DFT results

trigonal zinc selenide (ZnSe) (space group P3m1, No. 156), (0001) plane strained biaxially by +1%
functional: r2SCANh
computed band gap: 2.41 eV
experiment: unstrained ZnSe (cubic (Td)): band gap = 2.82 eV (single crystal, direct)

rhombohedral ordered Hg0.4Zn0.6Se0.8Te0.2 (space group R3m, No. 160)
functional: r2SCAN+D3(BJ)
remark: doubtful: the gap is so narrow that the bands may be inverted
electron effective mass: 0.04 electron masses

Ti2FeIr2PdAl2 (space group P-4m2), -2% biaxial strain in the (001) plane
functional: MN15-L
density of states within about 0.2 eV of the Fermi level: 0.433 states/eV per atom
spin polarisation near the Fermi level: 4.70 %
largest spin moment on one atom: 2.355 μB

trigonal RbScGeBr6 (space group P312, No. 149)
functional: r2SCAN
computed band gap: 3.02 eV

orthorhombic ordered In0.6Al0.4P0.6As0.4 (space group Imm2, No. 44), (001) plane strained biaxially by -2%
functional: GFN1-xTB (tight binding)
lowest optical phonon at the zone centre (negative if imaginary): 19.50 cm⁻¹

Cd5SSe2Te2 (space group I4mm)
functional: SCAN
density of states within about 0.2 eV of the Fermi level: 0.138 states/eV per atom

orthorhombic rubidium copper gold carbide (Rb2CuAuC4) (space group Pmmm, No. 47), at 1.5 gigapascals
functional: MACE-MPA-0 (machine-learned potential)
remark: without LO-TO splitting
highest zone-center phonon: 2017 cm⁻¹

rhombohedral P (space group R-3m, No. 166), at 6 gigapascals
functional: r2SCAN+D3(BJ)
volume: 19.0 Å³ per atom
experiment: P (Cmce) at ambient pressure: volume = 19.03 Å³/atom (293 K, diffraction)

MgGeO3 ilmenite
functional: HSE06
lattice constant a: 4.936 Å
lattice constant c: 13.75 Å
density: 4.977 g/cm³
mean distance to the nearest neighbour: 1.892 Å
shortest distance from Mg to its first shell of neighbours: 2.019 Å
longest distance from Mg to its first shell of neighbours: 2.182 Å
experiment: a = 4.936, c = 13.76 Å (ilmenite), density = 4.97 g/cm³ (ilmenite)

cubic Ca-Cd-Ag-In compound CaCdAgIn (space group F-43m, No. 216)
functional: PBEsol
density of states within about 0.2 eV of the Fermi level: 0.332 states/eV per atom
mean Fermi velocity: 8.969 10⁵ m/s
shear modulus (Hill average): 18.95 GPa
Young's modulus (Hill average): 51.07 GPa
elastic constant C11: 66.15 GPa
elastic constant C12: 50.79 GPa

cubic Mg-Ni-Ag compound Mg2NiAg (space group Fm-3m, No. 225)
functional: LDA
density of states within about 0.2 eV of the Fermi level: 0.409 states/eV per atom
mean Fermi velocity: 8.204 10⁵ m/s
shear modulus (Hill average): 33.30 GPa
Young's modulus (Hill average): 89.35 GPa
elastic constant C11: 109.9 GPa
elastic constant C12: 86.14 GPa

tetragonal Rb2MgSiTe4 (space group I-42m, No. 121)
functional: DD-RSH-CAM
computed band gap: 2.75 eV

Ga4Se7S (space group P1)
functional: PET-OMAD-S (machine-learned potential)
shear modulus (Hill average): 18.31 GPa
Young's modulus (Hill average): 44.21 GPa
highest zone-centre vibration of the computed cell: 370.1 cm⁻¹
energy of mixing from GaSe2 and GaS2 in the P1 structure: -0.218 meV/atom
Poisson's ratio (Hill average): 0.207
longitudinal speed of sound in a polycrystal: 3.151 km/s

orthorhombic Sc-Y-Pt compound ScYPt2 (space group Amm2, No. 38)
functional: PBEsol
formation energy: -1.16 eV per atom

hexagonal Zr4ZnSiC2 (space group P-6m2, No. 187)
functional: PBEsol
remark: without LO-TO splitting
highest zone-center phonon: 566 cm⁻¹

hexagonal yttrium nickel antimonide (YNiSb) (space group P63/mmc, No. 194)
functional: PET-OMat-S (machine-learned potential)
shear modulus (Hill average): 36.83 GPa
Young's modulus (Hill average): 96.97 GPa
elastic constant C11: 159.5 GPa
elastic constant C12: 95.72 GPa
elastic constant C13: 60.48 GPa
elastic constant C33: 92.85 GPa

orthorhombic Au2MgSiS4 (space group Pmn21, No. 31)
functional: r2SCAN+SOC
remark: doubtful: it includes the strain energy of another functional's geometry
formation energy: -0.64 eV per atom

rhombohedral MgZn6Se5Te2 (space group R3m, No. 160)
functional: GW (G0W0 from r2SCAN)
computed band gap: 1.62 eV

tetragonal ordered CuIn0.5Al0.5S2 (space group I-42m, No. 121)
functional: PBEsol
remark: without LO-TO splitting
highest zone-center phonon: 448 cm⁻¹

hexagonal hafnium telluride (HfTe2) (space group P63mc, No. 186), at 3 gigapascals
functional: rVV10
computed band gap: 0.00 eV

tetragonal Lu2Pd2PBiO2 (space group P4mm, No. 99), at the lattice parameters of La2Pd2PBiO2
functional: r2SCAN+D3(BJ)-ATM
density of states within about 0.2 eV of the Fermi level: 0.585 states/eV per atom

monoclinic H2HgF4 (space group C2/m, No. 12), at 1.5 gigapascals
functional: HSE06+D3
remark: doubtful: two programs disagree under rVV10
lattice constant b: 4.341 Å
lattice constant c: 3.742 Å
shortest distance from Hg to its first shell of neighbours: 2.168 Å
longest distance from Hg to its first shell of neighbours: 2.168 Å
change in volume: -6.131 %

rhombohedral gold aluminum telluride (AuAlTe2) (space group R-3m, No. 166)
functional: PET-OMat-S+D3(BJ) (machine-learned potential)
lowest optical phonon at the zone centre (negative if imaginary): 43.01 cm⁻¹

orthorhombic AgCu2AsSe4 (space group Pmn21, No. 31)
functional: r2SCAN
bulk modulus: 61 GPa

Ca2AuGa3 (space group Cm), -1.6% uniaxial strain along [001]
functional: PBEsol
lowest optical phonon at the zone centre (negative if imaginary): 75.65 cm⁻¹

GaAl2B2P5 (space group R3m)
functional: HSE06
formation energy: -0.33 eV per atom

monoclinic Si6CSn2Ge3 (space group C2, No. 5)
functional: r2SCAN
formation energy: 0.19 eV per atom

monoclinic In4NP2As (space group Cm, No. 8)
functional: mBEEF
formation energy: -0.13 eV per atom

Sr2SnO2SeS (space group Cm), -0.5% biaxial strain in the (100) plane
functional: r2SCAN
energy relative to the unstrained cell: 0.394 meV/atom
mean in-plane stress, positive in tension: -0.612 GPa

tetragonal Ti-W-Zn compound Ti3WZn2 (space group P4/mmm, No. 123)
functional: r2SCAN+SOC
computed band gap: 0.00 eV

InSnSb2 (space group Cmmm)
functional: mBEEF
formation energy: 0.02 eV per atom

SrAs2Se4 (space group P1)
functional: r2SCAN
hole mass (harmonic mean over directions): 1.065 m_e
highest zone-centre vibration of the computed cell: 282.3 cm⁻¹